| Crystal | Space group | System | experiment | Functional | Volume [Å³ per atom] |
|---|---|---|---|---|---|
| CdSiAs$_2$ | P$\bar{4}$m2 | - | - | DFT-r2SCAN | 24.1 |
| YTiIr$_2$ | P4/mmm | - | - | DFT-r2SCAN | 17.3 |
| BaRuAs | P4/nmm | +1% biaxial strain in the (001) plane | - | DFT-r2SCAN | 29.6 |
| BaSrAgBi | F$\bar{4}$3m | ε$_{biax}$ = +3% in the (111) plane | - | PET-OMAD-S (machine-learned potential) | 34.8 |
| ScHfN | P3m1 | - | - | r2SCAN-L | 15.7 |
| C49 HfSi2 | Cmcm | at 16 GPa | HfSi2 (Cmcm) at ambient pressure: volume = 16.23 Å³/atom (diffraction) | AM05 | 14.3 |
| ordered In$_{0.25}$Al$_{0.75}$P$_{0.25}$Sb$_{0.75}$ | R3m | - | - | r2SCAN+rVV10 | 28.2 |
| CsZnAs | P6$_3$/mmc | - | - | DFT-HSE06 | 31.3 |
| Ga$_7$Sb$_5$As$_2$ | R3m | - | - | r2SCAN+D3(BJ)-ATM+SOC | 26.8 |
| CaLa$_2$Ir | R3m | external pressure of 6 GPa | - | r2SCAN+SOC | 31.1 |
| KHBr$_2$ | P6$_3$/mmc | - | - | DFT-PBEsol | 35.8 |
| Ge$_2$AlTaO$_6$ | R$\bar{3}$m | - | - | MACE-MPA-0 (machine-learned potential) | 12.3 |
| Nb4InGa | C2/m | - | - | DFT-PBEsol | 17.7 |
| W$_3$Te$_4$ | P6$_3$/m | - | - | DFT-r2SCAN | 24.5 |
| LiLuC$_2$O$_6$ | R$\bar{3}$ | +1.6% axial strain in the [0001] direction | - | MACE-MPA-0 (machine-learned potential) | 10.8 |
| Ge4SnS3Se2 | Imm2 | - | - | PET-OMAD-S (machine-learned potential) | 21.4 |
| K2Li2TeSe | Pmc21 | - | - | DFT-PBEsol | 25.7 |
| SrCaYAgSe$_4$ | P2/m | - | - | DFT-PBEsol | 25.3 |
| Pd6Ge2Si | P-6 | - | - | MACE-MPA-0 (machine-learned potential) | 15.2 |
| HAlS$_2$ | R3m | - | - | DFT (LDA) | 15.8 |
| CaCl$_2$ | P4$_2$/mnm | - | CaCl2 (Pnnm): volume = 28.09 Å³/atom (diffraction) | DFT-PBEsol | 27.8 |
| NaO | P63/mmc | at 1.5 GPa | NaO (P-62m) at ambient pressure: volume = 12.48 Å³/atom (diffraction) | SevenNet-0 (machine-learned potential) | 12.5 |
| LiCd$_2$InS$_4$ | I$\bar{4}$2m | - | - | HISS | 23.8 |
| α-AgGaO$_2$ | - | -1% axial strain in the [0001] direction | unstrained AgGaO2 (Pna21): volume = 13.59 Å³/atom (293 K, diffraction) | PET-MAD-S 1.6 (machine-learned potential) | 11.9 |
| ordered HgGe$_{0.5}$Si$_{0.5}$As$_2$ | I$\bar{4}$ | +1% axial strain in the [001] direction | - | B1WC | 24.2 |
| HfTiCu | P4/mmm | - | - | DFT-PBEsol | 16.5 |
| Sc2Zr3N4 | P-3m1 | - | - | optB88-vdW | 13.2 |
| MgTe | R-3m | - | MgTe (P63mc): volume = 32.42 Å³/atom (diffraction) | rev-vdW-DF2 | 33.0 |
| YAgGe | P63mc | - | - | MACE-MPA-0 (machine-learned potential) | 21.5 |
| Zr2S2SeTe | P3m1 | +1.5% biaxial strain in the (0001) plane | - | DFT (LDA) | 23.9 |
| NaLiZnSe2 | Cm, no. 8 | - | - | LDA+U | 19.3 |
| TiV$_2$Ga$_3$ | Cmmm | -2.4% axial strain in the [010] direction | - | r2SCAN+SOC | 14.2 |